## BaSb2 in P6/mmm
LDA results
volume: 34 Å³/atom
experimental value: BaSb2 (P21/m): volume = 34.73 Å³/atom (293 K, diffraction)

## CdMnSe2 in I41/amd
PBE results
volume: 22 Å³/atom

## TaSnS2 in P63/mmc, under biaxial strain of -1% in the (0001) plane
PBEsol results
volume: 20 Å³/atom
experimental value: unstrained TaSnS2 (P63/mmc): volume = 20.49 Å³/atom (diffraction)

## LuCoGa5 in P4/mmm, -3% uniaxial strain along [001]
LDA results
volume: 15 Å³/atom

## InGa2AlP4 in R3m
GFN1-xTB (tight binding) results
volume: 23 Å³/atom

## ZnN2H4S in P21
PET-OMAD-S (machine-learned potential) results
volume: 10 Å³/atom

## TaRu in P4/mmm
PET-OMat-S (machine-learned potential) results
volume: 16 Å³/atom
experimental value: volume = 15.37 Å³/atom (diffraction)

## SnSi7C8 in P3m1, under biaxial strain of -1.6% in the (0001) plane
r2SCAN results
volume: 11 Å³/atom

## Pb2TiHfO6 in P4/mmm
MACE-MPA-0 (machine-learned potential) results
volume: 14 Å³/atom

## LuCo6Ge6 in P6/mmm
PBEsol results
volume: 13 Å³/atom

## MgHgPBr in R3m
LDA results
volume: 27 Å³/atom

## InGaN2 in P-4m2, +1.5% uniaxial deformation along [001]
GFN1-xTB (tight binding) results
volume: 15 Å³/atom